First-principles data

According to DFT-r2SCAN, Bi4AlGaCs4 in No. 62 has a computed least direct gap of 1.11 eV.
At the DFT-HSE06 level, Ru2Pb2O7 in No. 46 shows a computed least direct gap of 0.26 eV.
According to DFT-HSE06, TiThMgBaO6 in No. 7 has a computed least direct gap of 4.83 eV.
When BAs (F-43m) is measured, the smallest direct gap is 4.12 eV (298 K, ellipsometry) and the band gap is 1.8 eV (approximate value). At the DFT-HSE06 level, wurtzite boron monoarsenide shows a computed least direct gap of 2.98 eV and a computed band gap with spin-orbit coupling of 1.70 eV.
According to DFT-HSE06, Cd2Te3O8 in No. 1 has a computed least direct gap of 4.68 eV.
At the DFT-HSE06 level, PdPt4S5 in Cccm shows a computed least direct gap of 1.43 eV.
According to r2SCANh, SnZnNaSb in No. 19 has a computed least direct gap of 1.01 eV, a density of 5.17 g/cm³ and an energy above competing phases of 72 meV/atom.
Measurements on Co2O3 (hexagonal) find a density of 5.18 g/cm³. At the DFT-HSE06 level, corundum-type dicobalt trioxide shows a computed least direct gap of 3.80 eV, a density of 6.58 g/cm³ and an energy above competing phases of 87 meV/atom.
According to DFT-HSE06, iridium diphosphide in No. 14 has a computed least direct gap of 2.12 eV.
According to DFT-HSE06, In2P3N7 in P-421m has a computed least direct gap of 3.43 eV and a computed band gap with spin-orbit coupling of 2.92 eV.
According to DFT-r2SCAN, Cd2Si2AsP3 in C2 has a computed least direct gap of 1.53 eV.
At the DFT-HSE06 level, ULi4O5 in No. 87 shows a computed least direct gap of 4.11 eV.
At the DFT-HSE06 level, Re8Hf3Pt3Se12S16 in No. 2 shows a computed least direct gap of 1.22 eV.
At the DFT-HSE06 level, Na4Sr(CN2)3 in Im-3m shows a computed least direct gap of 4.31 eV.
At the HSE06+D3 level, Al2TeS4 in I4/m shows a computed least direct gap of 2.82 eV, a computed band gap with spin-orbit coupling of 2.44 eV, a density of 3.41 g/cm³ and an energy above competing phases of 60 meV/atom.
Experimentally, Th3As4 (I-43d) has a band gap of 0.43 eV (experimental value quoted from the Gmelin handbook). At the DFT-HSE06 level, Th3As4 in I-43d shows a computed least direct gap of 0.74 eV and a computed band gap with spin-orbit coupling of 0.45 eV.